Simulation summary

At the optB88-vdW level, HfSnS2Te2 [P3m1] (+1% biaxial strain in the (0001) plane, other dimensions held) shows an electronic DOS in a window of about ±0.2 eV centered on the Fermi energy of 0.255 states/eV per atom.
According to MACE-MPA-0+D3(BJ) (machine-learned potential), cubic BaTiO3 [Pm-3m] (started as Pmmm) has a V/N of 13 Å^3/atom. In experiments on it, the volume is 12.87 Å³/atom (diffraction).
At the MACE-MPA-0 (machine-learned potential) level, orthorhombic Si2SnGeO8 [Cmm2, no. 35] shows a lowest optical phonon frequency at Γ (imaginary shown as negative) of 177.2 cm⁻¹.
At the PBEsol level, Mg2Zn3O5 [Imm2] (+1% uniaxial strain along [100]) shows a cell length a of 3.265 Å, a cell parameter along the b axis of 16.12 Å, a c of 4.518 Å, a mass density of 4.537 g cm⁻³, a nearest-neighbor distance averaged over all atoms of 1.972 Å and a shortest O nearest-neighbour distance of 1.969 Å.